| Compound | Symmetry | Case | Method | Volume [Å^3/atom] | experiment |
|---|---|---|---|---|---|
| LiCoP3O9 | #4 | - | r²SCAN+U | 11.1 | - |
| KCoMn2O6 | #63 | - | r²SCAN+U | 13.4 | - |
| RbLu2ScO5 | #160 | - | r²SCAN+rVV10 | 13.9 | - |
| gray antimony (Sb) | - | - | PBE | 31.9 | volume 30.21 Å³/atom (299 K, diffraction) |
| Zr5BeIn3 | P63/mcm | - | r2SCAN | 21.1 | - |
| Fe2O3 | #36 | - | r²SCAN+U+rVV10 | 15.6 | Fe2O3 (R-3c): volume 10.09 Å³/atom (diffraction) |
| GdNiC2 | #38 | - | r2SCAN | 12.4 | - |
| MnS2 | #14 | - | PBE | 13.7 | MnS2 (Pa-3): volume 18.76 Å³/atom (diffraction) |
| Cs4PtCO3 | #8 | - | r²SCAN+rVV10 | 25.8 | - |
| CaHg2Tl | #123 | - | r2SCAN | 26.0 | - |
| KTiO2 | #166 | - | r2SCAN | 12.6 | - |
| W2N3 | #166 | without spin polarization | r2SCAN | 11.5 | - |
| PbCdO2 | #152 | - | r²SCAN+rVV10 | 17.3 | - |
| RbAlS2 | C2/c | - | r²SCAN+rVV10 | 27.5 | - |
| Ni3TaSe4 | #215 | - | r²SCAN+rVV10 | 20.4 | - |
| CsFeTiO4 | #82 | - | r²SCAN+U | 20.9 | - |
| KIn(CN2)2 | C2/c | - | r2SCAN | 14.8 | - |
| Zr3Ti2Si3 | P63/mcm | - | PBE | 17.6 | - |
| NaAg3O2 | #72 | - | r2SCAN | 15.8 | volume 16.00 Å³/atom (diffraction) |
| Gd3InN | #221 | - | PBE | 23.3 | volume 23.00 Å³/atom (diffraction) |
| Na2AgCd2O2F3 | I4mm | - | r2SCAN | 13.2 | - |
| Cs2Sn2O3 | #199 | - | PBE | 27.5 | Cs2Sn2O3 (Pnma): volume 26.63 Å³/atom (diffraction) |
| W2Cl7 | C2 | - | r²SCAN+U+rVV10 | 26.5 | - |
| TaWB2 | Pmmn | - | PBE | 10.9 | - |